Simulation summary

Compound & Symmetry & measured & Theory & Net moment [μB per atom] \\
\hline
HfSnO4 & P2/c & - & HSE06 hybrid DFT & 0.00 \\
KCu2Te2 & I4/mmm & - & r2SCAN meta-GGA & 0.00 \\
LiPH2 & P-42_1m & - & r2SCAN+rVV10 & 0.00 \\
Li2AuGa2 & R-3m & - & r2SCAN meta-GGA & 0.00 \\
Ba4Nb2O9 & P6_3/m & - & r2SCAN+rVV10 & 0.00 \\
eta-MgZn2 & P6_3/mmc & - & DFT-LDA & 0.00 \\
Na6Nb3SbO4(PO4)6 & P1 & - & r2SCAN meta-GGA & 0.00 \\
YNi4As2 & P42/mnm & - & r2SCAN+rVV10 & 0.00 \\
LiNi4O5 & I4/m & - & r2SCAN meta-GGA & 0.00 \\
NiGeS & Cc & - & r2SCAN meta-GGA & 0.00 \\
Na2Ca(O2)2 & C2/m & - & r2SCAN+rVV10 & 0.00 \\
Na2LiSbSe3 & P2_12_12_1 & - & r2SCAN+rVV10 & 0.00 \\
RbIr2As2 & I4/mmm & - & r2SCAN meta-GGA & 0.00 \\
PbPtI6 & P312 & - & optB86b-vdW & 0.00 \\
CsTl7(TeO3)4 & Pc & - & r2SCAN+rVV10 & 0.00 \\
MnRuAs & Pnma & MnRuAs (P-62m): saturation moment per atom 1.32 μB (powder, saturation magnetization) & r2SCAN meta-GGA & 0.00 \\
NaTlAl2Se4 & I422 & - & r2SCAN+rVV10 & 0.00 \\
LiMg2Pt & Fm-3m & - & DFT (PBEsol) & 0.00 \\
Mo3Rh & Pm-3n & - & r2SCAN meta-GGA & 0.00 \\
SrIn4 & Imma & - & r2SCAN meta-GGA & 0.00 \\
K2Li2Be3F10 & P21212 & - & r2SCAN+rVV10 & 0.00 \\
CsBr2F & P4/nmm & - & r2SCAN+rVV10 & 0.00 \\
LiSrN & P6_3/mmc & - & r2SCAN+rVV10 & 0.00 \\
TlBi2 & Cmmm & - & r2SCAN meta-GGA & 0.00 \\
TlSeCl & P1 & - & r2SCAN+rVV10 & 0.00 \\
H2B2P2O9 & C2 & - & r2SCAN meta-GGA & 0.00 \\
Ba3In2I8 & C2 & - & r2SCAN+rVV10 & 0.00 \\
FeAs2 (iron diarsenide) & Pnnm & - & r2SCAN meta-GGA & 0.00 \\
Ca2ScSbO6 & R3 & - & HSE06 hybrid DFT & 0.00 \\
PtRhSBr5 & P-1 & - & r2SCAN+rVV10 & 0.00 \\
Cu2PtBr6 & P-31m & - & r2SCAN+rVV10 & 0.00 \\
Si & Ia-3 & - & r2SCAN meta-GGA & 0.00 \\